Crystal	Space group	experiment	Functional	Remark	Result
cadmium dolomite (MgCd(CO3)2)	-	-	G₀W₀@r2SCAN, before the exciton	-	calculated QP gap Eg (G₀W₀, no e–h interaction) 6.92 eV
Fe2CrO3F3	P-1	-	r2SCAN+U	the magnetic order is undecided	highest magnetic moment on any atom 4.03 μB; Js 0.34 T; FM stabilisation energy against the most favourable competing order -86.7 meV per magnetic atom
monoclinic NaAsSe2	Cc, no. 9	NaAsSe2 (Pc): band gap 1.75 eV (powder, optical absorption edge)	HSE06	-	calculated Eg 1.85 eV
tetragonal PdTl2	I4/mcm, no. 140	-	r2SCAN	-	shear elastic modulus 17 GPa; E 47 GPa